When A-type europium(III) oxide is calculated with r²SCAN, the mass density is 8.15 g/cc, the energy above the convex hull of competing phases is 26 meV per atom and the cohesive energy (E_coh) is 5.69 eV atom⁻¹. Experiment gives Eu2O3 (body-centred cubic, Ia-3) a density of 7.42 g/cm³. Experiment gives Eu2O3 (monoclinic, C2/m) a cohesive energy of 5.69 eV per atom (atomization enthalpy at 298 K, thermochemical cycle).
When TlBaI3 (R3c) is calculated with GGA-PBE, the formation energy from the elements is -1.4 eV atom⁻¹.
We ran r²SCAN on NpMnB4 (Pbam) and found that its mass density is 9.33 g/cc, its energy above the convex hull of competing phases is -11 meV per atom, its cohesive energy (E_coh) is 5.97 eV atom⁻¹ and its Fermi-level density of states is 0.35 per eV per atom.
We ran r2SCAN+U on TiOF2 (P3121) and found that its volume per atom is 14 Å^3/atom.
When Be5(SO4)3Cl4 (P-4) is calculated with HSE, the computed bandgap energy is 7.9 eV.
We ran r2SCAN+rVV10 on RbTiPS5 (C2/m) and found that its mass density is 2.64 g/cc, its energy above the convex hull of competing phases is -20 meV per atom and its cohesive energy (E_coh) is 4.19 eV atom⁻¹.
When lithium carbonate (P6_3/mcm) is calculated with PBE0, the computed minimum direct band gap is 7.19 eV, the mass density is 2.53 g/cc and the energy above the convex hull of competing phases is 70 meV per atom. In the lab, Li2CO3 (C2/c) shows an optical gap of 7.5 eV (roughly, between 7.1 and 7.6 eV by the onset's assumed shape, at 295 K, by reflection electron energy loss spectroscopy). In the lab, Li2CO3 (monoclinic, C2/c) shows a density of 2.11 g/cm³ (298 K).
We ran r²SCAN on NaCa2GdTe4 (I4/mmm) and found that its volume per atom is 32 Å^3/atom.
When Ti3CN (C2/m) is calculated with r²SCAN, the bulk modulus is 197 GPa.
When MnFeO3 (Pnma) is calculated with r²SCAN, the highest magnetic moment on any atom is 3.44 Bohr magnetons, the magnetisation μ0M is 0.00 T and the lowest energy among non-FM spin configurations, referenced to FM is -292 meV per magnetic atom.
When CrTa2O6 (P2_1/c) is calculated with PBEsol+DMFT at 600 K, the magnetic-ion contribution to the states at the poorer edge of the DMFT gap (0 if there is no gap or a wide band sets it) is 16 % and the DMFT average long-lived local moment per Cr atom is 3.8 Bohr magnetons.
We ran r2SCAN+rVV10 on Hg3IBr5 (Cc) and found that its G-modulus is 6 GPa and its Young's modulus of elasticity is 16 GPa.